Task: estimate the PBEsol+D3 result for cubic CaSO<sub>4</sub> (#216) (at 3 GPa).
Answer: atomic volume 23.9 Å³ per atom
Experiment gives CaSO4 (Cmcm) at ambient pressure a volume of 12.72 Å³/atom (diffraction).

Q: What does rigid-ion Morse (force field) give for orthorhombic ordered Ge<sub>0.5</sub>Si<sub>0.5</sub>O<sub>2</sub> (#65) (+1% biaxial strain in the (100) plane)?
A: The atomic volume is 9.0 Å³ per atom.